DFT results

body-centered cubic Ta, biaxial ε∥ = -0.5%, (111) plane; r²SCAN; cell volume per atom 18.0 Å^3/atom; vs measured: unstrained Ta (Im-3m): volume = 18.01 Å³/atom (diffraction)